DFT results

We ran RPA@PBEsol on NiCo3 in Pmmm (remark: doubtful: it includes the strain energy of another functional's geometry) and found that its E_form is -0.03 eV per atom.
We ran r2SCAN on Na6OTe2 in No. 164 and found that its electron effective mass is 0.24 m0.
When V6Nb in No. 148 (lattice fixed to that of Ta6Nb) is calculated with MACE-MPA-0 (machine-learned potential), the lowest zone-centre optic mode frequency (negative when imaginary) is -54.75 cm^-1.
We ran r2SCAN+D3(BJ) on Y2Ge2O7 in C2/m and found that its computed band-gap energy is 4.80 eV.
We ran HSE12s on In2S in No. 63 and found that its density of states within about 0.2 eV of the Fermi energy is 0.164 states/eV per atom.
When Y6Co4NiPd in I4/mmm is calculated with HSE06, the total magnetic moment per atom is 0.19 μB per atom.
We ran PBEsol on Al5P2As2Sb in No. 44 and found that its E_form is -0.39 eV per atom.
We ran r2SCAN on 3C-Ag (under uniaxial strain of -1% in the [110] direction) and found that its ρ(300 K) is 1.8 μΩ·cm. In the lab, unstrained Ag (Fm-3m) shows a resistivity of 1.6 μΩ cm (300 K).
We ran PBEsol on TiNb2RuN4 in No. 164 (lattice fixed to that of TiMo2RuN4) and found that its density of states within about 0.2 eV of the Fermi energy is 0.549 states/eV per atom.
We ran r2SCAN on BeO in No. 136 (under biaxial strain of +2.4% in the (100) plane) and found that its atomic volume is 7.4 Å^3/atom. As measured, unstrained BeO (P42/mnm) has a volume of 6.97 Å³/atom (diffraction).
We ran PBEsol on Zr2TiAg in No. 123 and found that its stiffness matrix element C13 is 101.8 GPa, its stiffness matrix element C33 is 151.1 GPa, its stiffness matrix element C44 is 71.57 GPa, its Poisson's ratio (Hill) is 0.327, its longitudinal sound speed in the polycrystalline material is 4.857 km/s and its polycrystalline shear wave velocity is 2.463 km/s.
When NaRb2TlF6 in No. 148 is calculated with r2SCAN+rVV10, the atomic volume is 16.6 Å^3/atom.
We ran HSE06 on CsRbHOCl in No. 1 and found that its computed minimum vertical band gap is 4.733 eV.
We ran mBEEF on LaInCu2O4 in No. 164 and found that its E_form is -1.86 eV per atom.
We ran B3LYP on In3AlAs4 in No. 121 and found that its computed band-gap energy is 1.21 eV.
When MgGeN2 in No. 122 is calculated with vdW-DF, the lowest zone-centre optic mode frequency (negative when imaginary) is 234.1 cm^-1.
We ran PET-OMAD-S (machine-learned potential) on Cd3HgSe4 in P3m1 and found that its lattice thermal conductivity (κ_xx + κ_yy + κ_zz)/3 at room temperature is 1.740 W/m·K, its lattice thermal conductivity perpendicular to the c axis at room temperature is 1.893 W/m·K, its lattice contribution to the c-axis thermal conductivity at room temperature is 1.432 W/m·K and its isotropic average of the lattice thermal conductivity tensor at room temperature in the absence of isotopic disorder is 1.756 W/m·K.
When Ni2B in No. 140 (under uniaxial strain of -2.4% in the [001] direction) is calculated with HSE06 (remark: without LO-TO splitting), the top zone-centre optical mode is 461 cm^-1.
When RbNiSe2 in No. 119 is calculated with HSE06, the E_form is -0.51 eV per atom.
When WNi3Pd in No. 8 is calculated with SevenNet-0 (machine-learned potential) (remark: doubtful: it relaxed to a cell whose proportions differ from the given one's by over 8%), the polycrystalline shear wave velocity is 2.181 km/s and the θ_D^el is 316.5 K.
We ran r2SCAN on Cr2InGaO6 in Pm (remark: doubtful: the cells may differ in a second way, such as a distortion that only some of them made, so their differences needn't come from the stated change; without LO-TO splitting) and found that its top zone-centre optical mode is 746 cm^-1.
When CaMg3La2 in No. 123 (lattice fixed to that of SrMg3La2) is calculated with r2SCAN, the density of states within about 0.2 eV of the Fermi energy is 0.868 states/eV per atom, the polarization-averaged intraband plasma energy is 2.648 eV, the intraband plasma frequency ω_p (E ∥ ab) is 2.617 eV, the c-axis unscreened plasma energy is 2.710 eV, the direction-averaged ρλ is 26.45 10⁻¹⁶ Ω m² and the product of resistivity and electron mean free path in the ab plane is 26.23 10⁻¹⁶ Ω m².
We ran PBEsol on NaBaSb in No. 129 and found that its θ_D^el is 196.9 K.
We ran r2SCAN on ScPtPd2 in No. 123 (under 10 GPa) and found that its volume change is -4.845 %.